First-principles data

With r2SCAN+SOC, we obtain for the Sr-Au-Zn compound Sr2AuZn [R3m] an atomic volume of 34.7 Å³/atom. With DFT (r2SCAN), we obtain for Ga3As2Sb [P3m1] (constrained to the Al3As2Sb lattice) an average distance from each atom to its closest neighbor of 2.491 Å and an average Ga-site bond length (4 nearest neighbors) of 2.534 Å. Calculations on KBr [P42/mnm] with DFT (PBEsol) yield a minimum optical phonon frequency ω_min at the Γ point (imaginary modes negative) of 14.00 1/cm, a direction-averaged optical dielectric constant of 2.036, a directionally averaged long-wavelength refractive index of 1.427 and a linear birefringence (e-ray index minus o-ray index) of 0.003. Measurements on KBr (Fm-3m) find a refractive index of 1.527 (at 9724 nm, 295.15 K). Measurements on KBr (NaCl type, Fm-3m) find an electronic permittivity of 2.33. Calculations on the calcium bismuth oxide Ca4Bi6O13 [Amm2] (at a pressure of 5 GPa) with r2SCAN+D3(BJ) yield a calculated energy band gap of 2.24 eV. In experiments on Ca4Bi6O13 (Amm2) at ambient pressure, the band gap is 2.82 eV (powder, diffuse reflectance). Calculations on Al2BP3 [P3m1] (uniaxial strain ∥ [0001]: +3%) with hybrid DFT (HSE06) yield a calculated minimum direct energy gap of 2.191 eV. With DFT (PBEsol), we obtain for the bismuth thallium fluoride BiTlF6 [R-3] (+2.4% biaxial (10-10) strain at constant perpendicular cell length) a static dielectric constant of 9.4. With rVV10, we obtain for As2Se3 [P-3m1] (+2.4% (0001) biaxial strain) (remark: without LO-TO splitting) an ω_max(Γ) of 221 1/cm. Calculations on NbW2S4Te2 [Cm] with rVV10 yield a bulk modulus B of 49 GPa. Calculations on the Sr-La-Au compound SrLa2Au [P4mm] with SG4 yield a calculated energy band gap of 0.00 eV. With DFT (PBEsol), we obtain for Mg2Sn3S3Se2 [R-3m] (on the lattice of Mg2Pb3S3Se2) (remark: doubtful: the gap is so narrow that the bands may be crossed or inverted) a calculated energy band gap of 0.11 eV. With r2SCAN+D3(BJ), we obtain for SrTiSi2O7 [Cmcm] a minimum optical phonon frequency ω_min at the Γ point (imaginary modes negative) of 74.94 1/cm, a direction-averaged optical dielectric constant of 3.098 and a directionally averaged long-wavelength refractive index of 1.760. Calculations on zinc blende CdS [F-43m] (uniaxial strain ∥ [111]: +0.75%) with DFT (r2SCAN) yield an atomic volume of 25.5 Å³/atom. As measured, unstrained CdS (F-43m) has a volume of 24.81 Å³/atom (diffraction). Calculations on Cu2HgCl2Br2 [C2] with DFT (r2SCAN) yield a formation energy from the elements of -0.59 eV/atom. Calculations on the cesium gold iodide Cs3Au2I [P4/mmm] with DFT (PBEsol) yield an atomic volume of 39.4 Å³/atom. Calculations on Be4Br6ICl [P1] with r2SCAN+D3(BJ) yield an atomic volume of 27.5 Å³/atom. Calculations on InAl2GaAsSb3 [Pm] with DFT (PBEsol) yield a formation energy from the elements of -0.14 eV/atom. Calculations on BeNaAgSiSe4 [I-4] (-2.4% uniaxial strain along [110]) with DFT (PBEsol) yield a minimum optical phonon frequency ω_min at the Γ point (imaginary modes negative) of 34.37 1/cm, a direction-averaged optical dielectric constant of 6.918 and a directionally averaged long-wavelength refractive index of 2.630. With HSEsol+SOC, we obtain for AuCd-type MoIr a calculated energy band gap of 0.00 eV. As measured, it has a band gap of 0 eV (a metal, no gap). With DFT (LDA), we obtain for In4Te2SeS [R3m] an atomic volume of 29.8 Å³/atom. With hybrid DFT (HSE06), we obtain for Al2SSe2 [C2/m] a calculated minimum direct energy gap of 2.041 eV. Calculations on the titanium silicide Ti3Si [Pm-3m] with hybrid DFT (HSE06) (remark: doubtful: the average over energy may be far from the value at the Fermi level itself, and can even change the other way) yield a DOS within ~0.2 eV of EF of 0.782 states/eV per atom. Calculations on the magnesium cadmium oxide Mg6CdO7 [Immm] with DFT (PBEsol) yield a formation energy from the elements of -2.53 eV/atom. Calculations on BaZnGa3 [I4mm] with DFT (LDA) yield an atomic volume of 20.6 Å³/atom. With r2SCAN+D3(BJ), we obtain for ordered BaSe0.75Te0.25 [I4/mmm] an atomic volume of 38.0 Å³/atom.